First-principles data

* Zn3In2S6 (P3m1), on the r2SCAN+rVV10 structure: B3LYP theoretical band gap 1.03 eV [experimental value: band gap = 2.8 eV (optical absorption)]
* B6 La1 Ni12 (Cmc21): HSE06+D3 net moment 0.05 μB per atom
* L12 scandium trialuminide (Pm-3m): GGA-PBEsol energy of formation -0.47 eV per atom [experimental value: formation enthalpy = -174 kJ/mol (L12 ordered cubic, 300 K)]
* 1T-zirconium(IV) selenide, lattice parameters and atomic positions from r2SCAN+rVV10: HSE06 hybrid DFT theoretical band gap 0.96 eV [experimental value: band gap = 1.1 eV (1T)]
* ferroelectric LiNbO3 (R3c), on the r2SCAN structure: r²SCAN with independent particles and G0W0's gap, at long wavelengths refractive index 2.13, birefringence 0.0938 [experimental value: refractive index = 2.2 (at 1550 nm), size of the birefringence = 0.09 (single crystal, at 589 nm)]
* 1T-zirconium disulphide: revPBE+D3 static permittivity 36.0 [experimental value: static permittivity = 34.5 (CdI2 type, in the basal plane, 298 K, infrared reflectance)]
* B1 lead monoselenide: OFR2 energy of formation -0.62 eV per atom [experimental value: formation enthalpy = -103 kJ/mol (cubic)]
* Ca1 N2 Zn2 (P-3m1): BLYP energy of formation -0.36 eV per atom
* Ga1 Y1 (Cmcm), geometry optimized with r2SCAN: RPA energy of formation -0.75 eV per atom [experimental value: formation enthalpy = -140 kJ/mol (powder, high-temperature direct synthesis calorimetry)]
* dimercury sulfate (P2/c): DFT-LDA volume 15.8 Å³ per atom [experimental value: volume = 16.59 Å³/atom (295 K, diffraction)]
* AlO(OH) (Pmn21): r²SCAN+D3 bulk modulus 180 GPa [experimental value: bulk modulus = 152 GPa (powder, static compression)]
* CaCu5-type lanthanum pentanickel (P6/mmm): r²SCAN+rVV10 spin moment of Ni 0.49 μB
* Ba3 Cl1 In1 S4 (I4/mcm), lattice parameters and atomic positions from r2SCAN+rVV10: G₀W₀@HSE06 theoretical band gap 4.75 eV
* gadolinium(III) nitride (Fm-3m): GGA-PBE volume 15.5 Å³ per atom [experimental value: volume = 15.62 Å³/atom (diffraction)]
* Ce1 K2 O8 P2 (I41/amd), geometry optimized with r2SCAN: DD-r²SCANH with spin-orbit coupling theoretical least direct gap 4.69 eV [experimental value: Ce1 K2 O8 P2 (P21/c): band gap = 2.46 eV (optical absorption)]
* KCu4AsS4 (P21): RPBE (remark: it relaxed far from the starting structure) lattice constant a 6.732 Å, lattice constant b 6.598 Å, lattice constant c 10.478 Å, cell angle β 106.76 degrees